Task: estimate the r2SCAN result for Ti6Ga2C [P4/mmm] (+2% uniaxial strain along [001]).
Answer: average strain perpendicular to the loading direction -0.524 %

Q: What does PET-OMAD-S (machine-learned potential) give for orthorhombic Mg₄ZnO₅ [Immm, no. 71]?
A: The Hill-averaged shear modulus GH is 113.8 GPa, the polycrystalline Young's modulus (Hill) is 279.4 GPa, the Poisson's ratio νH in the Hill approximation is 0.228, the longitudinal acoustic velocity (polycrystalline average) is 8.698 km/s, the aggregate shear-wave velocity VS is 5.166 km/s and the θD from elastic constants is 805.6 K.

Q: What does PBEsol give for BaSr2Ca3 [P4/mmm]?
A: The cell volume per atom is 47 Å3/atom.

Task: estimate the MACE-MPA-0 (machine-learned potential) result for tetragonal Ta₂Zr₂Ru [I4/mmm, no. 139] (remark: without LO-TO splitting).
Answer: top zone-centre optical mode 179 cm^-1

Measurements on unstrained SrO (Fm-3m) find a highest zone-centre phonon of 224 cm⁻¹.
Q: What does r2SCAN give for B1 SrO (uniaxial strain ∥ [110]: -0.5%) (remark: without LO-TO splitting)?
A: The top zone-centre optical mode is 221 cm^-1.

Q: What does PET-OMat-S (machine-learned potential) give for monoclinic ScGe₂SbSeS₄ [Cm, no. 8]?
A: The cell volume per atom is 24 Å3/atom.

Q: What does LDA give for triclinic Ca₂LaRuO₆ [P1̄, no. 2] (at the lattice parameters of Ba₂LaRuO₆)?
A: The highest spin moment of any atom is 1.948 μB.

Task: estimate the PBEsol result for NbTa2Mo5 [I4/mmm].
Answer: K0 251 GPa

Q: What does PBEsol+U give for rhombohedral NiO [R3̄m, no. 166]?
A: The magnetization M is 0.0 μB per atom.

Q: What does rVV10 give for Hf2SnSe6 [P-3m1] (+1.5% biaxial strain in the (0001) plane) (remark: without LO-TO splitting)?
A: The top zone-centre optical mode is 237 cm^-1.

Task: estimate the r2SCAN result for brownmillerite Sr₂In₂O₅ [Ima2, no. 46] (ε = +2% along [001], all other strain components zero).
Answer: mean NN distance 2.174 Å, distance from indium to the closest atom in its first coordination shell 2.032 Å and longest center-to-vertex distance in the In coordination polyhedron 2.264 Å

Task: estimate the BEEF-vdW result for cubic Zr₃MnO [Pm3̄m, no. 221] (uniaxial strain ∥ [110]: -3%).
Answer: magnetization M 0.5 μB per atom

Task: estimate the PET-MAD-S 1.6 (machine-learned potential) result for SrLaZn2Sb2 [P-3m1] (remark: without LO-TO splitting).
Answer: top zone-centre optical mode 176 cm^-1

Task: estimate the r2SCAN result for WPtAu [I4mm] (on the lattice of WPtNi).
Answer: resistivity ρ at 300 K 9 micro-ohm cm

Task: estimate the r2SCAN result for cubic Zr₆PtZn [Pm3̄, no. 200].
Answer: mass per unit volume 8.213 g/cm3, mean NN distance 2.784 Å, a-axis lattice constant 5.466 Å and avg. NN distance at the Zn site (12 neighbors) 3.065 Å

Q: What does PBEsol give for orthorhombic Mo₂MnVPt₄ [Cmmm, no. 65]?
A: The frequency of the lowest Γ-point optical mode (negative values denote imaginary frequencies) is 80.24 cm^-1.

Q: What does PET-MAD-S 1.6+D3(BJ) (machine-learned potential) give for rhombohedral HgZn₃S₃Te [R3m, no. 160]?
A: The cell volume per atom is 23 Å3/atom.

Task: estimate the SCAN result for Ta2TiMoP4 [Pmm2].
Answer: N(E) within ~0.2 eV of EF 0.222 states/eV per atom

Task: estimate the mBEEF result for trigonal NaPdO₆Br [P312, no. 149] (remark: doubtful).
Answer: electron effective mass m* 1.27 m0

Task: estimate the HSE12s result for orthorhombic Mn₂FeSn₃ [Cmmm, no. 65].
Answer: computed electronic band gap 0.0 eV

Task: estimate the r2SCAN result for orthorhombic GaAl₃P₃As [Amm2, no. 38].
Answer: enthalpy of formation -0.7 eV/atom

Q: What does HSE06 give for tetragonal SrHg₃Ga [I4mm, no. 107]?
A: The cell volume per atom is 26 Å3/atom.

Task: estimate the rVV10 result for tetragonal SrMnSn [P4/nmm, no. 129] (at the lattice parameters of BaMnSn).
Answer: maximum zone-centre phonon frequency ω_max of the modelled cell 165.3 cm^-1 and highest spin moment of any atom 3.957 μB

Experimentally, MgTi2O5 (Cmcm) has a band gap of 3.6 eV (298 K).
Q: What does HSE06 give for MgTi2O5 [Pmmn]?
A: The computed smallest direct gap is 4.928 eV.

Task: estimate the HSE06 result for orthorhombic Y₂O [Fddd, no. 70].
Answer: computed electronic band gap 0.0 eV

Task: estimate the PET-OMat-S (machine-learned potential) result for cubic Fe₂GaGe [Fm3̄m, no. 225].
Answer: enthalpy of formation 0.0 eV/atom

Task: estimate the PET-MAD-S 1.6 (machine-learned potential) result for CaSc2Au3 [P4/mmm] (remark: without LO-TO splitting).
Answer: top zone-centre optical mode 230 cm^-1

Q: What does PBEsol give for hexagonal LaIrSb [P6₃/mmc, no. 194] (at the lattice parameters of LaNiSb)?
A: The out-of-plane (c-axis) ρλ product is 10.34 10⁻¹⁶ Ω m².

Q: What does LDA give for trigonal Hf₄S₅Te₃ [P3m1, no. 156] (at the lattice parameters of Ti₄S₅Te₃)?
A: The N(E) within ~0.4 eV of EF is 0.318 states/eV per atom.

Q: What does PBEsol give for rhombohedral CsLi₂P [R3̄m, no. 166]?
A: The mass per unit volume is 2.996 g/cm3, the mean NN distance is 2.705 Å, the a-axis lattice constant is 4.333 Å, the c lattice constant is 18.18 Å and the avg. NN distance at the P site (6 neighbors) is 2.514 Å.

Q: What does HSE06 give for tetragonal Ba₂RuRhGe₂ [P4̄m2, no. 115] (uniaxial strain ∥ [100]: -0.5%) (remark: without LO-TO splitting)?
A: The top zone-centre optical mode is 272 cm^-1.

Q: What does r2SCAN-L give for Ti3C2N [P-3m1]?
A: The N(E) within ~0.2 eV of EF is 0.236 states/eV per atom.